rev-vdW-DF2 gives NbPtSe4 in #11 a density of states within about 0.4 eV of the Fermi level of 0.414 states/eV per atom.
SevenNet-l3i5 (machine-learned potential) predicts that Ni4AgCuSn2 in #123 (biaxial ε∥ = -3%, (100) plane) has a volume of 14 Å³ per atom.
r2SCAN gives Ge2Hf3C3Sn2 in R3m (remark: doubtful: it includes the strain energy of another functional's geometry) a formation energy of 0.1 eV per atom.
LDA gives MnFePtNi in #47 (-3% strain applied along the [100] axis) a net magnetic moment of 1.7 μB per atom.
MACE-MPA-0 (machine-learned potential) gives ZrTa7C8 in I4/mmm (remark: without LO-TO splitting) a highest zone-center phonon frequency of 652 cm⁻¹.
Experiment gives Si3N4 (P63/m) at ambient pressure a volume of 10.39 Å³/atom (200 K, diffraction). GFN1-xTB (tight binding) predicts that β-Si3N4 (at 20 GPa) has a volume of 10 Å³ per atom.
BLYP predicts that NaNbO2S in #123 (at 20 GPa) (remark: doubtful) has a mean electron effective mass of 0.20 electron masses.
In experiments on unstrained AgBr (Fm-3m), the volume is 24.04 Å³/atom (diffraction). GFN1-xTB (tight binding) gives zincblende AgBr (biaxial ε∥ = +0.5%, (001) plane) a volume of 32 Å³ per atom.
PBE gives PbTiN2 in #166 (at 8 GPa) a change in volume of -4.549 %.
PBE gives BaNCTeCl in #11 a static dielectric constant of 8.
LDA+U gives FeSbO4 in Cmmm a net magnetic moment of 0.0 μB per atom.
PBE predicts that Cr3MnSi4 in #146 (biaxial ε∥ = -1.6%, (0001) plane) (remark: doubtful) has a largest spin moment on one atom of 0.575 μB.
PBE0 predicts that Mg2GeSiN4 in #7 (+1.5% strain applied along the [100] axis) has a calculated band gap of 5.8 eV.
PBEsol predicts that wurtzite SiGe in P63mc has a formation energy of 0.0 eV per atom.
As measured, AuGa2 (Fm-3m) has a volume of 18.57 Å³/atom (diffraction). SevenNet-0 (machine-learned potential) predicts that fluorite-type AuGa2 has a volume of 20 Å³ per atom.
PET-OMat-S (machine-learned potential) predicts that PtCuGa2 in #123 has a lowest optical phonon at the zone centre (negative if imaginary) of 60.58 cm⁻¹.
PBE gives tetragonal SrHfO3 (remark: without LO-TO splitting) a highest zone-center phonon frequency of 803 cm⁻¹.
rVV10 gives TiGeSe4 in P2/m a formation energy of -0.6 eV per atom.
PBE predicts that BeHgZn2S4 in P3m1 has a bulk modulus of 66 GPa.
GW (G0W0 from PBE) gives ordered Hf0.5Zr0.5O2 in #115 (-3% biaxial (001) strain at constant perpendicular cell length) a calculated band gap of 5.9 eV.
PBE gives Ni5AuSn2 in #38 a formation energy of 0.0 eV per atom.
r2SCAN gives ZrTi3Si2Ge2 in #6 a formation energy of -0.7 eV per atom.
PBEsol gives a free-standing 2D crystal of Sb2Te3 (under an in-plane biaxial strain of -3%) (remark: without LO-TO splitting) a highest zone-center phonon frequency of 190 cm⁻¹.
PBE gives CoIrAgCu in P3m1 (remark: doubtful) a net magnetic moment of 0.6 μB per atom.